CrSe$_{2}$ (chromium diselenide), 2D slab by PBEsol (remark: not the ground state) → density of states within about 0.2 eV of the Fermi energy 0.843 states/eV per atom, spin polarisation of the electronic states near the Fermi level 88.06 %, largest local spin magnetic moment μ$_{spin}$ 2.396 μ_B
ZrVCu$_{2}$Sn$_{4}$ (P4mm), on the lattice of ZrVCu2Ge4 by r2SCAN → density of states within about 0.2 eV of the Fermi energy 0.231 states/eV per atom, polycrystalline shear modulus in the Voigt-Reuss-Hill approximation 101.6 GPa, E$_{VRH}$ 269.7 GPa, elastic modulus C$_{11}$ 382.8 GPa, elastic modulus C$_{12}$ 288.0 GPa, elastic modulus C$_{13}$ 188.6 GPa
BaMgF$_{4}$ (barium magnesium tetrafluoride) (Cmcm), +3% uniaxial strain along [010] by r2SCAN → ΔE vs. the undeformed cell 2.210 meV/atom, uniaxial normal stress (compression negative) 2.148 GPa
CdAg$_{3}$ (C2/m) by r2SCAN → closest interatomic contact involving silver 2.908 angstrom
ordered CoGa$_{0.75}$Al$_{0.25}$ (R-3m), at 6 GPa by HSE06 → atomic volume 11.0 Å3/atom
NaBaTiBiO6 (F-43m), -1% equibiaxial strain in (001) by PBEsol (remark: doubtful) → m$_{h}$* (harmonic average over directions) 1.262 m0
LaCuSb (P6$_{3}$/mmc) by PET-MAD-S 1.6 (machine-learned potential) → lowest zone-centre optic mode frequency (negative when imaginary) 43.23 cm⁻¹
SnGe4Se5 (C2/m), +0.5% uniaxial strain along [100] by r2SCAN → atomic volume 23.3 Å3/atom
Sr4AsBr5 (C2/m) by BLYP → m$_{h}$* (harmonic average over directions) 0.856 m0
TaCo$_{2}$Al$_{5}$ (I4/mmm), at 6 GPa by EAM (force field) (remark: doubtful: it relaxed to a cell whose proportions differ from the given one's by over 8%) → atomic volume 14.5 Å3/atom
TiSnPtS$_{6}$ (R3), -1% biaxial strain in the (0001) plane by LDA → m$_{h}$* (harmonic average over directions) 0.869 m0, ΔE vs. the undeformed cell 1.084 meV/atom, average of the two in-plane principal stresses (tension taken as positive) -1.126 GPa
Zr$_{2}$TaS$_{5}$Te (Cm), +0.5% biaxial strain in the (001) plane by r2SCAN+D3(BJ) → atomic volume 23.4 Å3/atom
monoclinic AlNbO4 (C2/m), +0.75% uniaxial strain along [010] by WC → computed E$_{g}$ 3.55 eV
CoPd (R-3m), at 3 GPa by PBEsol+SOC → magnetic moment 1.07 μ_B/atom; vs observed: CoPd (phase not stated) at ambient pressure: saturation moment per atom 1.16 μB
MgCu$_{2}$F$_{12}$ (P-4m2), at 0.5 GPa by r2SCAN+rVV10 (remark: doubtful) → average electron effective mass 0.82 m0
ZnSe (zinc monoselenide) (P6$_{3}$mc), started as P63mc (form 1) by HSE06 → computed E$_{g}$ 2.46 eV; vs observed: ZnSe (F-43m): band gap 2.67 eV (300 K, direct)
Na$_{2}$ZnBr$_{4}$ (Cmmm), -1% biaxial strain in the (001) plane by PBEsol → ΔE vs. the undeformed cell 0.768 meV/atom, average of the two in-plane principal stresses (tension taken as positive) -0.326 GPa
BaIrPb (P4/nmm), at 8 GPa by optB86b-vdW → density of states within about 0.2 eV of the Fermi energy 0.711 states/eV per atom
Na$_{2}$SiS$_{3}$ (C2/m) by HSE06 → mean Na-site bond distance (CN = 7) 3.134 angstrom
InB6N4P3 (Imm2) by LDA (remark: doubtful: it includes the strain energy of another functional's geometry) → formation energy from the elements -0.54 eV per atom
Si$_{4}$CN$_{3}$ (Cmmm) by MS0 → atomic volume 9.1 Å3/atom
Na$_{2}$Pt$_{3}$O$_{4}$ (Immm) by MACE-MPA-0 (machine-learned potential) → polycrystalline shear modulus in the Voigt-Reuss-Hill approximation 26.55 GPa, E$_{VRH}$ 73.27 GPa, Voigt-Reuss-Hill Poisson ratio ν$_{VRH}$ 0.380, longitudinal sound speed in the polycrystalline material 3.698 km/s, v$_{t}$ (polycrystal) 1.627 km/s, Debye temperature derived from elastic moduli 233.8 K
BrI (Cmcm), -3% biaxial strain in the (001) plane by rSCAN → average electron effective mass 0.85 m0
Mg$_{5}$Cu$_{3}$ (Cmmm) by PBEsol → computed E$_{g}$ 0.00 eV
Cd2Hg2SSe3 (P3m1) by TASK → average electron effective mass 0.09 m0
CaZn$_{2}$Ga (R-3m), on the lattice of CaCu2Ga by HSE06 → bulk modulus B 62 GPa
MoRuCu (I4mm) by r2SCAN+rVV10 → density of states within about 0.2 eV of the Fermi energy 0.872 states/eV per atom, average Fermi velocity 2.604 10⁵ m/s
C5H5ClIN (P21/m) by LDA → computed E$_{g}$ 2.00 eV
Li$_{3}$MgPt$_{4}$Zn$_{4}$ (Cm) by PBEsol → computed E$_{g}$ 0.00 eV
Rb2ZrClBr5 (I4mm) by optB88-vdW → formation energy from the elements -2.03 eV per atom
α-silver gallate by HSE06 → computed E$_{g}$ 2.04 eV; vs observed: optical gap 2.4 eV (powder, optical onset)
MgTi$_{2}$C (R-3m) by RPA@PBEsol (remark: doubtful: it includes the strain energy of another functional's geometry) → formation energy from the elements -0.49 eV per atom